First-principles data

HfTi5C3N3 (Pm, monoclinic) by DFT (PBE) => cell volume per atom 10.3 Å^3/atom
Pb3S2Se (Immm, orthorhombic) by PET-MAD-S 1.6 (machine-learned potential) => cell volume per atom 27.7 Å^3/atom
Co-Pt-Pd compound Co2PtPd (Pmmm, orthorhombic), (001) plane strained biaxially by -1.5% by DFT (PBEsol) => cell volume per atom 12.5 Å^3/atom
sodium carbonate (Na2CO3) (C2/m, monoclinic), (010) in-plane biaxial strain of +3%, no out-of-plane cell relaxation by PET-OMAD-S+D3(BJ) (machine-learned potential) => E_strain 6.673 meV/atom, half-trace of the in-plane stress tensor (compression negative) 2.924 GPa
niobium nickel silicide (NbNiSi4) (F222, orthorhombic), pressurized to 2 GPa by DFT (PBE) => cell volume per atom 13.7 Å^3/atom
scandium indium aluminum nitride (Sc2InAlN4) (C2/m, monoclinic), strained +4.5% in shear between [010] and [100] by DFT (PBE) => E_strain 5.669 meV/atom, shear component of the stress tensor 3.641 GPa
YbNiSb half-Heusler by DFT (PBEsol) (remark: doubtful) => density of states within about 0.2 eV of the Fermi energy 0.999 states/eV per atom, mean Fermi speed 3.122 10⁵ m/s
Mo-Co compound MoCo (R-3m, rhombohedral) by DFT-LDA (remark: not the ground state; doubtful: it includes the strain energy of another functional's geometry) => formation energy per atom 0.27 eV per atom
platinum diselenide (PtSe2), sheet by DFT-LDA => calculated bandgap energy 1.29 eV
BaSrTi2O6 (Amm2), +1% uniaxial strain along [100], other dimensions held by PET-MAD-S 1.6 (machine-learned potential) => E_strain 1.122 meV/atom, uniaxial stress (+ tensile, − compressive) 2.837 GPa
Ti4CN3 (Cmmm, orthorhombic), (001) plane strained biaxially by +1% by CHGNet 0.3.0 (machine-learned potential) => cell volume per atom 9.8 Å^3/atom
tantalum arsenide (TaAs) (I4_1md, tetragonal), (001) in-plane biaxial strain of -2.25%, no out-of-plane cell relaxation by DFT-LDA => E_strain 29.15 meV/atom, half-trace of the in-plane stress tensor (compression negative) -12.44 GPa
silver copper tin selenide (AgCuSnSe3) (Cm, monoclinic), uniaxial [100] strain of -0.75% by DFT (PBEsol) => density of states within about 0.2 eV of the Fermi energy 0.093 states/eV per atom, E_strain 0.306 meV/atom, uniaxial stress (+ tensile, − compressive) -0.471 GPa
hafnium zirconium titanium oxide (Hf2ZrTiO8) (Cm, monoclinic), (010) plane strained biaxially by -2% by DFT (PBE) => directional harmonic mean hole mass ⟨1/mh*⟩⁻¹ 2.668 mₑ
Sr2TiVO6 (P4/mmm) by SCAN => density of states within about 0.2 eV of the Fermi energy 0.183 states/eV per atom, spin polarization around the Fermi energy 99.55 %, largest atomic spin magnetic moment 0.975 μB
hafnium zirconium sulfide (HfZr3S8) (P-4m2, tetragonal) by DFT (PBEsol) (remark: doubtful: it includes the strain energy of another functional's geometry) => formation energy per atom -1.40 eV per atom
NaGeI3 (R3m) by mBJ => directional harmonic mean hole mass ⟨1/mh*⟩⁻¹ 0.228 mₑ
Na3YBr6 (Fm-3m) by DFT (PBEsol) (remark: doubtful) => directional harmonic mean hole mass ⟨1/mh*⟩⁻¹ 1.336 mₑ
magnesium zinc oxide (MgZnO2) (R-3m, rhombohedral), (0001) plane strained biaxially by -2% by DFT (PBE) => electron effective mass 0.27 mₑ
wurtzite cadmium sulfide (P6_3mc, hexagonal) by DFT-LDA => shear modulus (VRH average) 17.32 GPa, VRH-averaged elastic modulus E 48.27 GPa, stiffness matrix element C11 99.72 GPa, stiffness matrix element C12 67.67 GPa, stiffness matrix element C13 58.24 GPa [measured: shear modulus 15 GPa (hexagonal, polycrystal, 293 K), Young's modulus 42 GPa, C11 83.1 GPa (wurtzite), C12 50.4 GPa (single crystal, 298 K), C13 46.16 GPa (hexagonal, single crystal, 298 K)]
cubic double perovskite strontium chromium rhenium oxide by DFT (PBEsol) (remark: doubtful) => unit-cell edge length a 7.728 Å, mass per unit volume 7.333 g/cm3, avg. NN distance rNN 2.078 Å, shortest center-to-vertex distance in the Cr coordination polyhedron 1.908 Å, largest Cr–ligand distance in the first coordination shell 1.908 Å [measured: a = 7.815 Å (powder, X-ray diffraction)]
Mn-Ni compound Mn3Ni (Pm-3m, cubic) by SCAN (remark: doubtful) => density of states within about 0.2 eV of the Fermi energy 1.118 states/eV per atom, mean Fermi speed 3.066 10⁵ m/s
hafnium zirconium titanium nitride (HfZrTi2N2) (P2_1, monoclinic), (010) plane strained biaxially by -1.2% by DFT (PBE) => largest Hf–ligand distance in the first coordination shell 2.227 Å, strain perpendicular to the (010) plane 1.594 %
TiO2(B) (C2/m) by PET-OMat-S (machine-learned potential) => cell volume per atom 12.2 Å^3/atom [measured: TiO2 (P42/mnm): volume 10.38 Å³/atom (diffraction)]
La2S2Te (I4/mmm, tetragonal), pressurized to 2 GPa by HSE06@PBE => calculated lowest direct bandgap 1.939 eV
Ge3Si (P-4m2, tetragonal) by DFT-LDA => cell volume per atom 21.2 Å^3/atom
HfSSe (P3m1), -4.5% uniaxial strain along [0001] by PBE+D3(BJ) => E_strain 8.232 meV/atom, uniaxial stress (+ tensile, − compressive) -2.721 GPa
TiSi3O8 (P2/m, monoclinic) by RPBE => calculated bandgap energy 1.30 eV
HfSn3Se6S2, sheet, +1.5% biaxial strain in its plane by PET-MAD-S 1.6+D3(BJ) (machine-learned potential) => E_strain 4.677 meV/atom, mean in-plane 2D stress (positive = tensile) 1.183 N/m
cobalt aluminide (CoAl) (P-6m2, hexagonal) by DFT (PBE) => mass per unit volume 5.801 g/cm3, avg. NN distance rNN 2.469 Å, unit-cell edge length a 2.735 Å, cell length c 3.796 Å, average Co-site bond length (12 nearest neighbors) 2.602 Å [measured: CoAl (Pm-3m): density 6.04 g/cm³ (given as specific gravity)]
zirconium hafnium silicide (ZrHfSi2) (Pmmm, orthorhombic) by DFT (PBE) => unit-cell edge length a 3.807 Å, lattice parameter b 3.908 Å, cell length c 4.837 Å, mass per unit volume 7.521 g/cm3, avg. NN distance rNN 2.728 Å
BaSrHfTiO6 (F-43m, cubic) by DFT (PBE) (remark: doubtful) => directional harmonic mean hole mass ⟨1/mh*⟩⁻¹ 1.145 mₑ